| crystal | symmetry | method | magnetic moment [μB per atom] | measured |
|---|---|---|---|---|
| Be₂GaC | P3̄m1 | r2SCAN | 0.00 | - |
| MgVO3 | Cm | r2SCAN | 0.00 | - |
| alpha-NaFeO₂ | R3̄m | r2SCAN+U | 0.00 | saturation moment per atom = 1.25 μB (in a saturating field, pulsed-field magnetization to 25 T) |
| AcRu₂P₂ | I4/mmm | r2SCAN | 0.00 | - |